Calculated properties

[G0W0 from r²SCAN] vacancy-ordered double perovskite cesium tellurium iodide, structure from r2SCAN with the rVV10 vdW correction: theoretical electronic band gap = 2.2 eV; vs measured: optical gap 1.52 eV (optical)
[r²SCAN+rVV10] Tl₃AsS₄ fangite: theoretical electronic band gap = 1.7 eV; vs measured: band gap 1.8 eV
[rev-vdW-DF2] La₄Cu₆MnS₁₀ (space group P-1, No. 2): theoretical electronic band gap = 0.9 eV
[QSGW] Pb₂NbO₂(SeO₃)₂Cl (space group P2₁, No. 4), at the r²SCAN equilibrium geometry: theoretical electronic band gap = 5.0 eV; vs measured: Pb2NbO2(SeO3)2Cl (monoclinic): band gap 3.67 eV